## hexagonal ZnGeN2 (P-6m2)
LDA (VWN) results
density of states within about 0.2 eV of the Fermi energy: 0.385 states/eV per atom
average band velocity magnitude at EF: 3.399 10⁵ m/s

## hexagonal CoPd (P-6m2), on the lattice of CoFe
r2SCAN+rVV10 results
density of states within about 0.2 eV of the Fermi energy: 0.627 states/eV per atom
average band velocity magnitude at EF: 4.944 10⁵ m/s
spin polarization around the Fermi energy: -68.36 %
largest local spin magnetic moment μ_spin: 1.812 Bohr magnetons
experiment: unstrained Co0.5Pd0.5 (alloy, Fm-3m): ordered moment = 1.97 μB (for Co, magnetic diffuse neutron scattering)